{"compound": "Ta2VMoO6", "space_group": "R3, No. 146", "method": "vdW-DF", "magnetic moment per atom [Bohr magnetons per atom]": 0.30}
{"compound": "MgCdZnO3", "space_group": "P3m1, No. 156", "system": "(11-20) slab, 6.3 Å thick film", "method": "r2SCAN meta-GGA", "remark": "doubtful: it includes the strain energy of another functional's geometry", "surface formation energy [J/m2]": 1.49}
{"compound": "NiAg3", "space_group": "P4/mmm, No. 123", "system": "(110) slab, 8.0 Å thick film", "method": "GGA-PBE", "electron work function [eV]": 4.46}
{"compound": "SnGeSe2", "space_group": "P4/mmm, No. 123", "method": "LDA (VWN)", "remark": "doubtful: it includes the strain energy of another functional's geometry", "E_mix (ref. SnSe and GeSe, both Fm-3m) [meV/atom]": 33.61}
{"compound": "VMoN2", "space_group": "P63/mmc, No. 194", "system": "(11-20) slab, 5.6 Å thick film", "method": "GGA-PBE", "density of states within about 0.2 eV of the Fermi energy [states/eV per atom]": 0.857}
{"compound": "AlGaMgO4", "space_group": "R3m, No. 160", "system": "O-site N (NO) (next to 1 Ga and 3 Mg), dopant: N, 25%", "method": "GGA-PBE", "net magnetic moment of the simulation cell (spin only) [μ_B]": 1, "largest atomic spin magnetic moment [μ_B]": 0.651}
{"compound": "MnFe", "space_group": "P4/mmm, No. 123", "system": "(110) slab, 5.1 Å thick film", "method": "GGA-PBEsol", "remark": "doubtful", "density of states within about 0.2 eV of the Fermi energy [states/eV per atom]": 2.391}
{"compound": "TiSiO4", "space_group": "P2, No. 3", "method": "MACE-MPA-0+D3(BJ) (machine-learned potential)", "shear modulus (VRH average) [GPa]": 21.36, "aggregate Young's modulus Y (VRH) [GPa]": 50.38}
{"compound": "Sc2AlGaN4", "space_group": "P4/mmm, No. 123", "system": "neutral Al antisite on the Sc site (AlSc), 32-atom supercell, referenced to the pure elements", "method": "PET-OMat-S (machine-learned potential)", "ΔE_f [eV]": 1.25}
{"compound": "YGa4AlN6", "space_group": "P3m1, No. 156", "system": "N-site C (CN) (site 6 of 6), dopant: C, 5.56%", "method": "GGA-PBE", "lattice parameter along the a axis [angstrom]": 3.292, "c-axis lattice parameter [angstrom]": 16.18, "average of the 4 shortest interatomic distances from the doping site [angstrom]": 1.996, "lattice volume change on a per-atom basis [%]": 0.634}
{"compound": "TaP", "space_group": "I41md", "method": "optB88-vdW", "average volume per atom [Å³ per atom]": 16.0}
{"compound": "Fe4Ni", "space_group": "Fmmm, No. 69", "system": "(010) slab, 6.0 Å thick film", "method": "GGA-PBEsol", "magnetic moment per atom [Bohr magnetons per atom]": 2.33}
{"compound": "InGaSe2", "space_group": "R3m, No. 160", "system": "Ga-site Co (CoGa), 1 out of 7", "method": "DFT-LDA", "net magnetic moment of the simulation cell (spin only) [μ_B]": 2.011, "largest atomic spin magnetic moment [μ_B]": 1.571}
{"compound": "CdZnS2", "space_group": "Pm, No. 6", "method": "GGA-PBE", "lattice parameter along the a axis [angstrom]": 6.951, "lattice parameter b [angstrom]": 4.001, "c-axis lattice parameter [angstrom]": 9.883}
{"compound": "Cd3ZnO4", "space_group": "Pmmm", "method": "MACE-MPA-0 (machine-learned potential)", "heat of formation [eV per atom]": -1.18}
{"compound": "InAl2NP2", "space_group": "P3m1", "system": "(11-20) surface, 7.5 Å film", "method": "GGA-PBE", "avg. NN distance r_NN [angstrom]": 2.177, "slab thickness between the outermost nuclei [angstrom]": 6.853, "minimum nearest-neighbour distance [angstrom]": 1.865}
{"compound": "cubic perovskite BaMoO3", "system": "neutral Mo vacancy (VMo), 35-atom supercell, referenced to the pure elements", "method": "PET-MAD-S 1.6 (machine-learned potential)", "ΔE_f [eV]": 0.56}
{"compound": "TiIrO4", "space_group": "Cmmm, No. 65", "system": "(010) slab, 9.7 Å thick film", "method": "MACE-MPA-0 (machine-learned potential)", "surface formation energy [J/m2]": 0.60}
{"compound": "LiCoF4", "space_group": "P21/c, No. 14", "method": "GGA-PBE", "remark": "not the ground state", "minimum nearest-neighbour distance [angstrom]": 1.839}
{"compound": "sulvanite-type Cu3NbSe4", "system": "Nb-site Re (ReNb), 1 out of 4", "method": "GGA-PBEsol", "ΔE_sub [eV]": 3.69}
{"compound": "3R-Nb2CS2", "system": "nanosheet, 1 layer thick", "method": "vdW-DF-C09", "density of states within about 0.2 eV of the Fermi energy [states/eV per atom]": 0.287}
{"compound": "In2GaAs3", "system": "(11-20) film, about 11 Å thick ({110} on the underlying cubic axes), with N for the outermost As", "method": "HSE06@PBE", "CBM depth below vacuum [eV]": 4.80}
{"compound": "Na2ZnSiO4", "space_group": "Pc, No. 7", "method": "r2SCAN meta-GGA", "density [g/cm³]": 3.388, "avg. NN distance r_NN [angstrom]": 1.835, "lattice parameter along the a axis [angstrom]": 5.234, "lattice parameter b [angstrom]": 5.449, "c-axis lattice parameter [angstrom]": 8.718, "β (conventional cell) [degrees]": 126.7, "observed": "density = 3.4 g/cm³ (single crystal), a = 5.24 Å (diffraction, on the paper's own axes)"}
{"compound": "MnP-type NiSi", "system": "(001) slab, 13.8 Å thick film", "method": "GGA-PBE", "electron work function [eV]": 4.52, "observed": "NiSi (Pnma): work function = 4.7 eV"}
{"compound": "Ga3PAs2", "space_group": "Imm2, No. 44", "system": "(100) slab, 8.0 Å thick film", "method": "r2SCAN+D3(BJ)-ATM", "CBM depth below vacuum [eV]": 3.94}
{"compound": "Ge2Sb2Se2S3", "space_group": "Cm", "method": "GGA-PBE", "remark": "doubtful: it includes the strain energy of another functional's geometry", "heat of formation [eV per atom]": -0.20}
{"compound": "Fe3Ni2", "space_group": "C2/m, No. 12", "method": "GGA-PBEsol", "remark": "doubtful: it includes the strain energy of another functional's geometry", "heat of formation [eV per atom]": 0.05}
{"compound": "NiPt2Pd3Si3", "space_group": "Amm2, No. 38", "method": "GGA-PBEsol", "mean separation ⟨d⟩ between nickel and its 4 closest neighbors [angstrom]": 2.349}
{"compound": "GeSi5N8", "space_group": "I-4, No. 82", "system": "neutral Si vacancy (VSi) (site 2 of 2), 28-atom supercell, referenced to the pure elements", "method": "TPSS", "remark": "doubtful: it includes the strain energy of another functional's geometry", "ΔE_f [eV]": 10.18}
{"compound": "L21 VCo2Al", "system": "neutral vanadium vacancy (Vac_V), 32 atoms/cell", "method": "r2SCAN meta-GGA", "mean radial displacement of the defect's first coordination shell (positive outward) [angstrom]": 0.075, "largest displacement of a host atom [angstrom]": 0.075}
{"compound": "TiW5", "space_group": "Cmmm, No. 65", "system": "(010) slab, 6.7 Å thick film", "method": "GGA-PBE", "avg. NN distance r_NN [angstrom]": 2.717, "slab thickness between the outermost nuclei [angstrom]": 4.472, "minimum nearest-neighbour distance [angstrom]": 2.692}
{"compound": "Ru2Cl3Br3", "space_group": "Amm2, No. 38", "system": "neutral Br vacancy (VBr) (site 2 of 2), 32 atoms/cell", "method": "rVV10", "remark": "doubtful: the average over energy may be far from the value at the Fermi level itself, and can even change the other way", "density of states within about 0.4 eV of the Fermi energy [states/eV per atom]": 0.632}